Calculated properties

tetragonal Ca<sub>4</sub>AsPO [I4mm, No. 107] by DFT (r2SCAN) (remark: without LO-TO splitting) => highest optical phonon frequency at Γ 445 cm^-1
orthorhombic calcium magnesium palladium oxide CaMgPd<sub>2</sub>O<sub>6</sub> [Amm2, No. 38] by r2SCAN+D3(BJ) => lowest optical-branch frequency at the BZ center (negative for an imaginary mode) 123.0 cm^-1, mean clamped-ion dielectric constant 8.280, long-wavelength index of refraction (isotropic average) 2.877
tetragonal Ni<sub>2</sub>GeS<sub>4</sub> [I-42m, No. 121] by DFT (r2SCAN) (remark: doubtful: a missing or small moment may come from starting with too little spin, or none) => DOS within ~0.2 eV of E<sub>F</sub> 0.791 states/eV per atom
CdI2-type silicon disulfide by r2SCAN+rVV10 => ρ 2.796 g/cc, mean distance to the closest neighbouring atom 2.304 Å, lattice constant a 3.280 Å, c-axis length 5.880 Å, avg. NN distance at the Si site (6 neighbors) 2.304 Å; vs experiment: SiS2 (Ibam): density 2 g/cm³
rhombohedral LaNi<sub>2</sub>Ga intermetallic [R-3m, No. 166], in the unit cell of LaNi<sub>2</sub>Si by HISS => average Fermi velocity 5.039 10⁵ m/s
InSn2 [I4/mmm] by optB86b-vdW => DOS within ~0.2 eV of E<sub>F</sub> 0.496 states/eV per atom, average Fermi velocity 10.76 10⁵ m/s
tetragonal ordered Mg<sub>0.2</sub>Zn<sub>0.8</sub>Se [I-4, No. 82] by DFT (PBEsol) => orientationally averaged effective hole mass (harmonic average) 0.268 m_e, G<sub>VRH</sub> 24.78 GPa, VRH Young's modulus 65.47 GPa, C<sub>11</sub> 87.96 GPa, C<sub>12</sub> 43.93 GPa
tetragonal CaIr<sub>2</sub>SiPb [I4mm, No. 107] by N12 => DOS within ~0.2 eV of E<sub>F</sub> 0.336 states/eV per atom
Au2InSn3 [P-4m2] by hybrid DFT (HSE06) (remark: without LO-TO splitting) => highest optical phonon frequency at Γ 144 cm^-1
TiIrRh2 [P4/mmm] by DFT (PBEsol) => DOS within ~0.4 eV of E<sub>F</sub> 0.829 states/eV per atom, max. Γ phonon freq. (computed cell) 268.4 cm^-1
B-tantalum pentoxide, P = 3 GPa by HSE06+BSE => binding energy of the lowest zero-momentum exciton 0.528 eV, first bright exciton energy E<sub>X</sub> 4.472 eV, refractive index at λ = 589 nm from the Bethe–Salpeter equation 2.415; vs experiment: Ta2O5 (phase not stated) at ambient pressure: refractive index 2.28 (at 400 nm)
cubic ordered Mg<sub>0.75</sub>Zn<sub>0.25</sub>Se [P-43m, No. 215] by GLLB-SC => electron effective mass 0.22 m_e
tetragonal LaMo<sub>2</sub>B<sub>2</sub>N [I4/mmm, No. 139] by DFT (r2SCAN) => formation energy from the elements -0.58 eV per atom
Na3LiSe2 [P-4m2] by MACE-MPA-0 (machine-learned potential) => lowest optical-branch frequency at the BZ center (negative for an imaginary mode) 83.43 cm^-1
4H-Ag [P63/mmc], +1% biaxial strain in the (0001) plane by r2SCAN-L (remark: doubtful) => E(ε) − E(0) 1.819 meV/atom
tetragonal dizirconium silicide [I4/mcm, No. 140] by MS0 => atomic volume 19.4 Å³/atom; vs experiment: volume 19.39 Å³/atom (diffraction)
trigonal Ru<sub>2</sub>CuAl<sub>3</sub> intermetallic [P3m1, No. 156], in the unit cell of Ag<sub>2</sub>CuAl<sub>3</sub> by DFT (PBEsol) => calculated bandgap 0.00 eV
orthorhombic NbPtZn intermetallic [Cmcm, No. 63] by MACE-MPA-0 (machine-learned potential) (remark: doubtful: it relaxed to a cell whose proportions differ from the given one's by over 8%) => K<sub>0</sub> 180 GPa
monoclinic MgPbP<sub>2</sub>O<sub>8</sub> [C2/m, No. 12] by PET-OMAD-S (machine-learned potential) => K<sub>0</sub> 72 GPa
trigonal Cs<sub>2</sub>Sn<sub>2</sub>PSb [P3m1, No. 156] by MS2 => atomic volume 37.3 Å³/atom
trigonal TiNbGeC [P-3m1, No. 164] by hybrid DFT (HSE06) => DOS within ~0.2 eV of E<sub>F</sub> 0.316 states/eV per atom
monoclinic Zr<sub>2</sub>TiS<sub>3</sub>H<sub>3</sub>I<sub>3</sub> [Cm, No. 8] by r2SCAN+D3(BJ)-ATM => calculated bandgap 1.38 eV
cubic HfRuRhGa intermetallic [F-43m, No. 216], (001) in-plane biaxial strain of +1.5% by hybrid DFT (HSE06) => DOS within ~0.2 eV of E<sub>F</sub> 0.053 states/eV per atom, E(ε) − E(0) 8.426 meV/atom, direction-averaged in-plane stress σ<sub>ip</sub> (positive for tension) 5.858 GPa
MgCd2S2Se [Imm2] by PBEsol+D3(BJ) => lowest optical-branch frequency at the BZ center (negative for an imaginary mode) 40.82 cm^-1
trigonal NaGeAs [P3m1, No. 156] by DFT (PBEsol) (remark: doubtful: the gap is so narrow that the bands may be inverted) => orientationally averaged effective hole mass (harmonic average) 0.387 m_e
tetragonal scandium zinc germanide ScZn<sub>2</sub>Ge [P4/mmm, No. 123] by hybrid DFT (HSE06) => lowest optical-branch frequency at the BZ center (negative for an imaginary mode) 107.1 cm^-1
Ta3Pt [Pm-3n] by hybrid DFT (HSE06) => calculated bandgap 0.00 eV; vs experiment: band gap 0 eV (A15, a metal, no gap)
orthorhombic ordered K<sub>0.75</sub>Rb<sub>0.25</sub>Cl [Cmmm, No. 65] by r2SCAN+D4 => formation energy from the elements -2.26 eV per atom
ZrTiPd2Si4 [P4mm] by PET-OMAD-S (machine-learned potential) (remark: without LO-TO splitting) => highest optical phonon frequency at Γ 330 cm^-1
Na2LiAg2AuC6 [C2] by DFT (r2SCAN) => mean clamped-ion dielectric constant 3.794, long-wavelength index of refraction (isotropic average) 1.948
monoclinic barium cobalt copper oxide Ba<sub>4</sub>CoCuO<sub>6</sub> [C2/m, No. 12] by DFT (r2SCAN) => lattice constant a 5.744 Å, unit cell dimension b 12.80 Å, c-axis length 5.752 Å, ρ 6.094 g/cc, lattice parameter β (conventional cell) 98.23 deg
orthorhombic lutetium tungsten oxide LuWO<sub>4</sub> [Cmmm, No. 65] by hybrid DFT (HSE06) (remark: doubtful: a missing or small moment may come from starting with too little spin, or none) => DOS within ~0.2 eV of E<sub>F</sub> 0.356 states/eV per atom